First-principles data

Compound & Symmetry & Functional & Volume [A^3/atom] & experiment \\
\hline
B3 AlP & - & r²SCAN+D3(BJ) & 20.3 & - \\
TiO$_2$ & P3$_1$21 & PBE+U & 17.6 & TiO2 (P42/mnm): volume 10.41 Å³/atom (diffraction) \\
PdSi & P2$_1$3 & DFT-PBE & 14.6 & PdSi (Pnma): volume 14.65 Å³/atom (diffraction) \\
YPtSb & F-43m & PET-OMAD-S (machine-learned potential) & 23.2 & volume 23.05 Å³/atom (diffraction) \\